[DFT-PBEsol] chalcopyrite MgSiP₂, uniaxial strain ∥ [001]: +1.6%, transverse dimensions constant: theoretical band gap = 1.24 eV; vs observed: unstrained MgSiP2 (chalcopyrite, I-42d): band gap = 2.03 eV
[DFT-PBEsol] ZnS [P6₃mc], P63mc starting geometry (form 1): volume = 19.3 Å³/atom; vs observed: volume = 19.78 Å³/atom (16-layer polytype, diffraction)
[PBE+D3(BJ)] Ga₂S₂Se [P3̄m1], at 1 gigapascals (remark: doubtful): mean distance to the closest neighbouring atom = 2.326 Å, minimum first-shell distance around Ga = 2.308 Å
[hybrid DFT (HSE06)] HfMoTe4, sheet, on the lattice of TiMoTe4: theoretical band gap = 0.00 eV
[rev-vdW-DF2] ordered CdS₀.₅Se₀.₂₅Te₀.₂₅ [P4mm]: volume = 23.3 Å³/atom
[optB88-vdW] HgZnSn2O6 [R3]: volume = 12.9 Å³/atom
[PW91] NbWTe4, sheet, +0.75% uniaxial strain in its plane, at right angles to a shortest lattice vector: work function φ = 4.93 eV
[rev-vdW-DF2] Cu2SeCl2 [Pmmm]: volume = 23.2 Å³/atom
[DFT-PBEsol] ordered Sn₀.₁₂₅Si₀.₈₇₅ [P3m1], uniaxial strain ε = +2.4% along [0001]: theoretical band gap = 0.00 eV
[DFT-PBEsol] Cu₃In₂ScO₆ [P3̄m1], cell parameters taken from Cu₃In₂AlO₆: theoretical smallest valence-to-conduction band gap at the same k-point = 1.041 eV
[DFT (r2SCAN)] TiAu₂ [I4/mmm], +0.8% (001) biaxial strain: volume = 17.0 Å³/atom; vs observed: unstrained TiAu2 (I4/mmm): volume = 16.74 Å³/atom (diffraction)
[DFT (r2SCAN)] MnCoB₂ [Pmn2₁]: magnetic moment = 0.55 Bohr magnetons per atom; vs observed: Co0.5Mn0.5B (alloy, Pnma): saturation moment per atom = 0.4245 μB (VSM)
[DFT-PBE] rutile (TiO₂), uniaxial strain ε = -2.4% along [001] (remark: without LO-TO splitting): ω_max(Γ) = 774 cm-1; vs observed: unstrained TiO2 (rutile, P42/mnm): highest zone-centre phonon = 826 cm⁻¹ (Raman)
[SevenNet-l3i5 (machine-learned potential)] HfVN₂ [P6̄m2]: lowest zone-centre optic mode frequency (negative when imaginary) = 166.1 cm-1
[AM05] ZnSiN₂ [P3m1]: compression modulus = 178 GPa
[SevenNet-l3i5 (machine-learned potential)] SrPbTi₂O₆ [P4mm], at 7.5 gigapascals: volume = 12.0 Å³/atom
[PET-OMAD-S (machine-learned potential)] Sc₆YN₇ [R3̄m]: volume = 11.6 Å³/atom
[rSCAN] WS₂, sheet: lowest zone-centre optic mode frequency (negative when imaginary) = 296.1 cm-1
[DFT-PBEsol] ordered In₀.₇₅Al₀.₂₅P [Pmmm]: volume = 19.8 Å³/atom
[DFT-PBEsol] TiWO5 [Pm]: volume = 11.9 Å³/atom
[DFT (r2SCAN)] TiSiO4 [F-43m], at 6 GPa: m_e* = 3.50 m_0
[PET-OMat-S (machine-learned potential)] Ge₃SSeTe [Imm2] (remark: without LO-TO splitting): ω_max(Γ) = 231 cm-1
[DFT (r2SCAN)] ordered In₀.₄Al₀.₆P₀.₄As₀.₆ [R3m]: orientationally averaged effective hole mass (harmonic average) = 0.275 m_0
[PBE+U] Ni₃Zn₃CrO₈ [C2/m]: lattice parameter along the a axis = 10.40 Å, cell length b = 6.046 Å, unit cell dimension c = 5.998 Å, lattice parameter β (conventional cell) = 124.7 degrees